GGA-PBE predicts that a (11-20) slab of ScAlO3 (scandium orthoaluminate) (R-3) (10.0 Å film) has an ionization potential of 6.2 eV.
r²SCAN+D3(BJ) predicts that a sheet of Bi2Te3 (dibismuth tritelluride) (R-3m) (3 layers) has an ionization potential of 5.0 eV. Experimentally, Bi2Te3 (R-3m) has an ionisation energy of 5.3 eV (photoemission threshold).
HSE06@PBE gives a sheet of LaBiO2I2 (P4mm) (2 layers) (remark: doubtful) an ionization potential of 7.0 eV.
HSE06@PBE gives a (010) slab of Li2PdO2 (Immm) (7.6 Å film) an ionization potential of 5.5 eV.
r²SCAN predicts that a (001) slab of rutile magnesium difluoride (P4_2/mnm) (4.5 Å film) has an ionization potential of 7.9 eV.
rSCAN predicts that a (11-20) slab of AlBN2 (R3m) (4.3 Å film) has an ionization potential of 5.0 eV.
rVV10 gives a sheet of orthorhombic GeS (Pnma) (4 layers) an ionization potential of 5.1 eV. In the lab, GeS (orthorhombic layered, Pnma) shows an ionisation energy of 5.74 eV (XPS).
PBE0@PBE gives a (110) slab of Ca3BN3 (P4/mmm) (12.6 Å film) an ionization potential of 3.9 eV.